Computed values

Within G0W0 with spin-orbit coupling, ZnBeS2 (space group I-42d) is found to have a calculated band gap of 4.71 eV.

Cd9Te7Se2 (space group Cmc2_1) was studied in HSE06, where its calculated least direct gap equals 1.52 eV.

Within r2SCAN, the (041) surface of ScNi4Si (space group Cmmm) (no spin) is found to have a surface energy of 2.14 J/m².

Within r2SCAN+rVV10, the (110) surface of Nb2VAl (space group Fm-3m) is found to have a surface energy of 2.32 J/m².

a (11-20)-oriented Mg2CoNi3 surface (space group P6_3/mmc) was studied in r2SCAN, where its work function equals 3.99 eV.

Within HSE06, Cs2AgVTeS3 (space group Cc) is found to have a calculated band gap of 1.95 eV.

Within r2SCAN, Sn3GeO8 (space group P2) is found to have an energy of formation of -1.81 eV per atom.

Within PBEsol, La3Pd3Pb2 (space group P6_3/mcm) is found to have a calculated band gap of 0.00 eV.

Within r2SCAN, the (100) surface of MnSn (space group Pnma) is found to have a work function of 4.45 eV.

BaLaSiO3N (space group P2_12_12_1) was studied in r2SCAN, where its net moment equals 0.00 μB per atom.

Within r2SCAN, T2-MgAl2C2 is found to have a binding energy of a hydrogen-like donor of 16.2 meV, an orbital radius of a hydrogen-like donor of 23.3 Å and a static permittivity that screens a point charge of 19.0.

Within HSE06, as a correction to r2SCAN+rVV10, a (01-12)-oriented Hg3(BF4)2ClF3 surface (space group R-3) (remark: about 0.6 eV more on a face of like energy) is found to have an ionisation energy by HSE06 of 9.48 eV and an electron affinity by HSE06 at the most stable face of 5.58 eV.

a (11-21)-oriented tungsten hemicarbide surface (space group P-31m) was studied in the study of adsorption in HSE06+D4 (starting from r2SCAN's structures), where its adsorption energy of H by HSE06+D4 equals -1.20 eV, its adsorption energy of Cl by HSE06+D4 equals -2.42 eV and its adsorption energy of H less that of Cl by HSE06+D4 equals 1.22 eV.

Measurements on Zr3Al4C6 (R3m) find a volume of 11.97 Å³/atom (diffraction). Zr3Al4C6 (space group R-3m) was studied in r2SCAN, where its volume equals 12.2 Å³ per atom.

Experimentally, MgTe (F-43m) has a band gap of 3.5 eV (quoted in the Experimental column of Table 1). Within DD-RSH-CAM with spin-orbit coupling, NiAs-type magnesium telluride (space group P6_3/mmc) is found to have a calculated band gap of 1.42 eV.

As measured, Sc2O3 (Ia-3) has a band gap of 5.7 eV. Gd2S3-type Sc2O3 (space group Pnma) was studied in HSE06, where its calculated least direct gap equals 3.97 eV.